Computed values

La3Te3S in R3c, rhombohedral, (02-21) facet
functional: DFT (r2SCAN)
remark: on the first side of (02−21), next to La
r2SCAN E_act for surface dissociation of NH3 (gas-phase initial state): 0.08 eV
dissociation barrier of adsorbed NH3 (r2SCAN): 1.02 eV
energy of the NH3 dissociation transition state with the r2SCAN functional: 0.08 eV
energy of dissociatively adsorbed NH3 with adjacent fragments, using the r²SCAN functional: -1.57 eV

intermetallic Sc7Pd40BeSn8 in I4/mmm, tetragonal, (110) facet
functional: DFT (r2SCAN)
surface energy γ: 1.5 J/m^2

PdTiTa2(PO4)6 in R3, rhombohedral
functional: r2SCANh
mean atomic volume: 13 Å³/atom

intermetallic LaBi2 in Cmce, orthorhombic
functional: r2SCAN+rVV10
calculated band gap: 0.0 eV

Li7BiS2 in C2/m, (100) surface
functional: DFT (r2SCAN)
surface energy γ: 0.4 J/m^2

strontium iridium arsenide SrIr2As2 in I4/mmm, tetragonal, (103) facet
functional: DFT (r2SCAN)
surface energy γ: 0.6 J/m^2

Mg4As2Te in Fd-3m, (210) surface
functional: r2SCAN+rVV10
surface energy γ: 0.9 J/m^2

potassium barium tungsten oxide K3BaW4O12 in Im-3m, cubic
functional: DFT (r2SCAN)
ΔH_f: -2.4 eV atom⁻¹

Mg5Ti3O8 in P-6m2
functional: DFT (r2SCAN)
density: 4.36 g/cm³
signed distance to the hull of all other phases (positive above): 75 meV per atom
cohesive energy: 5.67 eV atom⁻¹

BeCN2 in P2_1/c, monoclinic
functional: DFT (r2SCAN)
crystal elongation from the Wulff construction: 1.44
ECS flatness: 5.73
Wulff area ratio A_{hkl}/A_total for the dominant form: 72 %
area-weighted mean surface energy from the Wulff construction: 0.54 J/m^2
nanoparticle formation energy (size 5 nm): -0.532 eV atom⁻¹
Wulff crystal sphericity: 0.49

potassium scandium sulfide K2Sc8S9 in P6_3/mmc, hexagonal, (0001) facet
functional: r2SCAN+rVV10
work function φ: 3.2 eV

Nb2SiP3 in P-4m2
functional: DFT (r2SCAN)
ΔH_f: -0.7 eV atom⁻¹

ZrFeP in P-62m
functional: DFT (r2SCAN)
density: 6.80 g/cm³
signed distance to the hull of all other phases (positive above): 22 meV per atom
cohesive energy: 5.60 eV atom⁻¹
density of states at the Fermi level: 0.33 per eV per atom

NaSiTe2 in P2_1, monoclinic
functional: r2SCAN+rVV10
density: 3.83 g/cm³
signed distance to the hull of all other phases (positive above): 74 meV per atom
cohesive energy: 3.20 eV atom⁻¹

MgTa2O6 in P42/mnm
functional: DFT (r2SCAN)
area-weighted mean surface energy from the Wulff construction: 1.25 J/m^2
Wulff area ratio A_{hkl}/A_total for the dominant form: 46 %
ECS flatness: 1
crystal elongation from the Wulff construction: 1.34
Wulff crystal sphericity: 0.92
nanoparticle formation energy (size 5 nm): -3.018 eV atom⁻¹

RhSiSe3 in R-3, rhombohedral
functional: r2SCAN+rVV10
calculated minimum direct band gap: 0.92 eV
calculated band gap including spin-orbit coupling: 0.80 eV

sodium copper vanadium oxide NaCu2VO5 in P4mm, tetragonal
functional: a learned potential, on a structure that the potential relaxed and DFT didn't
MLIP-relaxed volume (no DFT relaxation): 13.79 Å³/atom
formation energy from a machine-learning potential on its own relaxed structure without DFT relaxation: -1.496 eV atom⁻¹
machine-learned force field energy above the hull of competing phases (MLFF-optimised geometry, not optimised by DFT): 179 meV per atom

orthorhombic perovskite CdTiO3 in Pnma, orthorhombic, (100) facet
functional: DFT (r2SCAN)
surface energy γ: 1.0 J/m^2

LuZrGa4 in I-4m2
functional: DFT (r2SCAN)
ΔH_f: -0.6 eV atom⁻¹

calcium yttrium thorium carbide CaY6ThC10 in P2/m, monoclinic, (001) facet
functional: RPBE
RPBE ΔE_ads(*N): -0.98 eV

Ag2SnSe2S in Cmc21
functional: r2SCAN+rVV10
elastic shear modulus: 11 GPa
Young's modulus (Y): 31 GPa

wolframite-type MnMoO4 in P2/c
functional: r2SCAN+U
ΔH_f: -2.1 eV atom⁻¹
observed: MnMoO4 (C2/m): formation enthalpy = -284.8 kcal/mol (298 K, solution calorimetry)

magnesium manganese oxide Mg2MnO4 in P4_122, tetragonal
functional: DFT (r2SCAN)
elastic shear modulus: 80 GPa
Young's modulus (Y): 207 GPa

Lu2NiGe6 in C2/m, (001) surface, no spin
functional: r2SCAN+rVV10
work function φ: 5.0 eV

strontium niobium oxide SrNbO3 in P2_1/c, monoclinic
functional: DFT (r2SCAN)
density: 5.74 g/cm³
signed distance to the hull of all other phases (positive above): 160 meV per atom
cohesive energy: 6.28 eV atom⁻¹

Sr2TeBr2 in P-3m1, trigonal, (11-20) facet
functional: band alignment in G0W0 (on r2SCAN's bands)
G0W0 ionization potential: 6.39 eV
G0W0 electron affinity: 1.53 eV

zinc beryllium sulfide Zn3BeS4 in I-42m, tetragonal
functional: r2SCAN+rVV10
mean atomic volume: 18 Å³/atom

CdB2O4 in P6_3, hexagonal
functional: a hybrid's calculation of manganese's light (HSE06 ΔSCF on r2SCAN+U's structure, scaled to measurement)
Mn²⁺ photoluminescence (PL) energy: 2.3 eV

copper aluminum hafnium nitride CuAlHf2N4 in P3m1, trigonal
functional: DFT (r2SCAN)
calculated band gap: 1.4 eV

La2Ce2O7 in Fd-3m
functional: DFT (r2SCAN)
optical permittivity ε_opt: 4.99

CaIn2P2 in P-6m2
functional: HSE06+D3
calculated band gap: 0.8 eV

Sr2MgIn3 in Fmmm
functional: r2SCAN+rVV10
density: 5.07 g/cm³
signed distance to the hull of all other phases (positive above): 36 meV per atom
cohesive energy: 2.76 eV atom⁻¹
density of states at the Fermi level: 0.32 per eV per atom